Calculated properties

Crystal, Space group, Case, Functional, Remark, Average volume per atom [Å³ per atom], experimental value
monoclinic Sn5CdMg2O8, #6, at 4 GPa, r²SCAN+D3(BJ), -, 15.6, -
rhombohedral GaInZn3O6, #160, uniaxially strained by +1.2% along [1-100], DFT (PBEsol), -, 11.8, -
cubic Te, #221, -, DFT (PBEsol), -, 31.3, Te (P3121): volume 34.00 Å³/atom (diffraction)
Si2C, Fd-3m, -, PET-OMat-S (machine-learned potential), -, 11.3, -
monoclinic SnCuNiCo, #11, -, DFT (PBE), -, 13.5, -
Na2MgSe2, Ibam, -, PET-OMat-S (machine-learned potential), -, 26.2, -
2H-WSSe, P63mc, -, optB88-vdW, -, 19.9, -
tetragonal HfZr2CN2, #139, -, MACE-MPA-0 (machine-learned potential), -, 12.3, -
tetragonal AlRuCe2O6, #123, -, SevenNet-l3i5 (machine-learned potential), -, 11.7, -
CdBeSSe, P3m1, -, DFT (PBE), -, 21.4, -
HfZrCl6, P312, at 6 GPa, DFT-LDA, -, 19.3, -
trigonal MoCrN2, #164, at 2 GPa, DFT (PBE), doubtful, 9.1, -
hexagonal CdCaAsBr, #187, -, DFT (PBE), -, 32.0, -
Ti3C2Ge, P63/mmc, +1.5% biaxial strain in the (0001) plane, AM05, -, 12.3, -
rhombohedral HgZnSSe, #160, "(0001) biaxial strain, ε = +0.5%", DFT (PBEsol), -, 24.0, -
trigonal ordered In0.5Al0.5N, #156, at 1.5 GPa, DFT (PBEsol), -, 12.8, -
tetragonal Gd2MgGe2, #127, "(100) biaxial strain, ε = +1%", DFT (PBEsol), -, 22.5, unstrained Gd2MgGe2 (P4/mbm): volume 22.77 Å³/atom (diffraction)
orthorhombic Al2Cd3Pt3, #25, -, MACE-MPA-0 (machine-learned potential), -, 18.1, -
trigonal AgRu2Rh, #156, -, PW91, -, 14.8, -
orthorhombic NiGe, #62, -, PET-MAD-S 1.6 (machine-learned potential), -, 13.3, volume 13.40 Å³/atom (diffraction)
Cs2FBr, P4/mbm, -, DFT (PBEsol), -, 34.0, -
orthorhombic LaKSi4, #47, -, DFT (PBEsol), -, 24.5, -
monoclinic Sn4Pb4CuAu, #5, -, DFT (PBE), -, 27.4, -
Rh, Fm-3m, -, DFT (PBE), -, 14.2, volume 13.75 Å³/atom (diffraction)
WN, P63mc, -, r²SCAN+SOC, -, 11.7, WN (P-6m2): volume 10.23 Å³/atom (diffraction)
HfCoNi2Si4, Pm, -1% uniaxial strain along [100], DFT (PBEsol), -, 12.8, -
tetragonal NaLuSSe, #109, uniaxially strained by +1% along [110], PBE+D3, -, 22.4, -
PtHg2, P4/mmm, -, PET-MAD-S 1.6 (machine-learned potential), -, 22.3, volume 21.33 Å³/atom (diffraction)
trigonal AlIn2P2As, #156, at 0.5 GPa, DFT (PBE), -, 25.2, -
cubic Ta2Cd2O7, #227, -, PET-OMat-S+D3(BJ) (machine-learned potential), -, 13.0, volume 12.71 Å³/atom (diffraction)
hexagonal AgLa3SiS7, #173, -, DFT (PBE), -, 23.2, "volume 22.67 Å³/atom (293 K, diffraction)"
orthorhombic ordered Sn0.75Ge0.25O2, #71, -, rigid-ion Morse (force field), -, 11.3, -